[r2SCAN+D3(BJ)-ATM] Ti2VC2Si (space group #187): DOS near EF (about ±0.4 eV) = 0.395 states/eV per atom
[DFT-PBEsol] CaLa2Pt3 (space group #123): DOS near EF (about ±0.4 eV) = 0.522 states/eV per atom, frequency of the highest optical mode at Γ in the computed cell = 212.9 cm^-1
[rVV10] 1T-NbTe2: DOS near EF (about ±0.4 eV) = 0.640 states/eV per atom, frequency of the highest optical mode at Γ in the computed cell = 243.8 cm^-1
[DFT-PBEsol] SnPb5C2 (space group #82): DOS near EF (about ±0.4 eV) = 0.305 states/eV per atom, frequency of the highest optical mode at Γ in the computed cell = 429.6 cm^-1
[vdW-DF3-opt1] ordered ZrTe0.25Se0.75 (space group #107): DOS near EF (about ±0.4 eV) = 0.574 states/eV per atom, mixing energy relative to ZrTe and ZrSe in the P4/nmm structure = 19.59 meV/atom
[r2SCAN+D3(BJ)-ATM] MgHf2In3 (space group #123): DOS near EF (about ±0.4 eV) = 0.455 states/eV per atom
[r2SCAN-L] HfV2Rh9 (space group #164), under biaxial strain of +1.6% in the (0001) plane: DOS near EF (about ±0.4 eV) = 0.780 states/eV per atom
[DFT-r2SCAN] In2Ni2BiSb (space group #115): DOS near EF (about ±0.4 eV) = 0.415 states/eV per atom, frequency of the highest optical mode at Γ in the computed cell = 173.9 cm^-1, mixing energy relative to InNiSb and InNiBi in the F-43m structure = 2.491 meV/atom
[TPSS] SrWO3 (space group Pm-3m): DOS near EF (about ±0.4 eV) = 0.331 states/eV per atom
[DFT-r2SCAN] SrAgGa3 (space group Fmm2): DOS near EF (about ±0.4 eV) = 0.339 states/eV per atom, frequency of the highest optical mode at Γ in the computed cell = 200.3 cm^-1
[DFT-PBEsol] Co2AlSi3 (space group #224): DOS near EF (about ±0.4 eV) = 0.516 states/eV per atom, Hill shear modulus = 69.08 GPa, polycrystalline Young's modulus (Hill) = 183.1 GPa, frequency of the highest optical mode at Γ in the computed cell = 396.1 cm^-1, mixing energy relative to CoSi2 and CoAl2 in the Fm-3m structure = -19.71 meV/atom, Hill-averaged Poisson ratio = 0.325
[DFT-HSE06] Ca2ZnRu2 (space group #12): DOS near EF (about ±0.4 eV) = 0.283 states/eV per atom
[DFT-HSE06] Lu4Pt4AlGa (space group C2/m): DOS near EF (about ±0.4 eV) = 0.464 states/eV per atom, mixing energy relative to Lu2Pt2Al and Lu2Pt2Ga in the Immm structure = -2.167 meV/atom
[DFT-HSE06] Ag3PoF (space group #221): DOS near EF (about ±0.4 eV) = 0.093 states/eV per atom
[BEEF-vdW] Fe3N2 (space group #139), +0.75% axial strain in the [100] direction (remark: not the ground state): DOS near EF (about ±0.4 eV) = 1.096 states/eV per atom, maximum spin magnetic moment on a single atom = 2.528 μB, strain energy = 0.227 meV/atom, axial stress under uniaxial loading (tensile positive) = 1.449 GPa
[HISS] Ni5Sn (space group #65) (remark: doubtful: the cell isn't fully relaxed): DOS near EF (about ±0.4 eV) = 0.251 states/eV per atom, spin polarization around the Fermi energy = -7.65 %, maximum spin magnetic moment on a single atom = 0.970 μB
[DFT-PBEsol] Al2B4As5P (space group Cm) (remark: doubtful: it relaxed to a cell whose proportions differ from the given one's by over 8%): DOS near EF (about ±0.4 eV) = 0.105 states/eV per atom, mixing energy relative to AlB2As3 and AlB2P3 in the P3m1 structure = 11.51 meV/atom
[HSE06+D3(BJ)] HfZr3Se6Te2 (space group #156), under biaxial strain of -0.75% in the (0001) plane: DOS near EF (about ±0.4 eV) = 0.151 states/eV per atom, strain energy = 1.068 meV/atom, average in-plane stress (σxx + σyy)/2 (tensile > 0) = -0.980 GPa
[DFT-r2SCAN] MgMnGe (space group #129): DOS near EF (about ±0.4 eV) = 0.486 states/eV per atom, spin polarization around the Fermi energy = -17.46 %, frequency of the highest optical mode at Γ in the computed cell = 250.3 cm^-1, maximum spin magnetic moment on a single atom = 3.641 μB; vs observed: ordered moment = 3.3 μB (powder, for Mn, 2 K, neutron diffraction)
[DFT-HSE06] Mg3Cu3S4Te2 (space group P3m1): DOS near EF (about ±0.4 eV) = 0.445 states/eV per atom
[r2SCAN-L] TiPdGe (space group P-62m): DOS near EF (about ±0.4 eV) = 0.633 states/eV per atom
[TASK] ZrCrGe (space group #139): DOS near EF (about ±0.4 eV) = 0.559 states/eV per atom
[r2SCAN+D3(BJ)-ATM] Ba2SrCu6Al3 (space group #12) (remark: doubtful: the k-mesh, or the interpolation on it, may be too coarse): DOS near EF (about ±0.4 eV) = 0.541 states/eV per atom
[r2SCAN+rVV10] Nb5Fe (space group #123): DOS near EF (about ±0.4 eV) = 0.991 states/eV per atom, spin polarization around the Fermi energy = 7.25 %, maximum spin magnetic moment on a single atom = 2.016 μB